First-principles data

formula & space group & case & method & remark & result & measured \\
\hline
monoclinic C1 Co2 In2 Y2 & C2/m & at p = 5 GPa & PET-OMat-S (machine-learned potential) & - & volume per atom 17.9 Å³/atom & - \\
monoclinic Ag2 O4 Si1 Zn1 & Pc & (010) in-plane biaxial strain of +1.5%, no out-of-plane cell relaxation & DFT (r2SCAN) & - & calculated minimum direct band gap 1.093 eV & - \\
cubic La1 Mn2 & Fd$\bar{3}$m & - & DFT (r2SCAN) & not the ground state & net magnetization 2.08 Bohr magnetons per atom & - \\
Ga2Al2P3Sb & R3m & - & MS-B86bl & - & volume per atom 22.8 Å³/atom & - \\
Ba2CuBr6 & I4/mmm & - & rVV10 & - & calculated band-gap energy 0.00 eV & - \\
cubic N1 V4 & Pm$\bar{3}$m & (110)-plane biaxial strain: +1% & DFT (r2SCAN) & - & volume per atom 11.9 Å³/atom & - \\
monoclinic Al4 Ge2 La3 & C2/m & - & r2SCAN+SOC & - & D(E) averaged from about 0.2 eV below to about 0.2 eV above E$_{F}$ 0.356 states/eV per atom & - \\
B2 lanthanum phosphide & - & - & hybrid DFT (HSE06) & - & volume per atom 24.0 Å³/atom & LaP (Fm-3m): volume = 27.18 Å³/atom (diffraction) \\
orthorhombic Br2 Na1 O4 Sb3 & Amm2 & - & PBEsol+D3(BJ) & - & formation energy per atom -1.46 eV/atom & - \\
rhombohedral Ag1 Cu2 Sn4 & R$\bar{3}$m & - & DFT (r2SCAN) & - & formation energy per atom 0.07 eV/atom & - \\
cubic Co1 Rh1 Ta1 Zn1 & F$\bar{4}$3m & (110)-plane biaxial strain: +1.2% & DFT (r2SCAN) & - & D(E) averaged from about 0.2 eV below to about 0.2 eV above E$_{F}$ 0.416 states/eV per atom; mean magnitude of the group velocity on the Fermi surface 3.027 10⁵ m/s; spin polarisation near the Fermi level 86.25 %; highest spin moment of any atom 1.300 μ_B & - \\
tetragonal Ge1 Ta1 Y1 & I4/mmm & - & DFT-PBEsol & - & volume per atom 20.4 Å³/atom & - \\
orthorhombic N6 Ta1 Ti1 Zr4 & Amm2 & - & PET-OMat-S (machine-learned potential) & - & formation energy per atom -1.62 eV/atom & - \\
chalcopyrite magnesium germanium phosphide & - & - & DFT-PBEsol & - & CBM effective mass 0.35 m0 & - \\
CaLaSe2 & P4/mmm & +1.5% biaxial strain in the (001) plane & hybrid DFT (HSE06) & - & calculated band-gap energy 0.00 eV & - \\
tetragonal Co5 Cu1 Mo1 Ta1 & P4/mmm & - & DFT-PBEsol & - & K$_{0}$ 266 GPa & - \\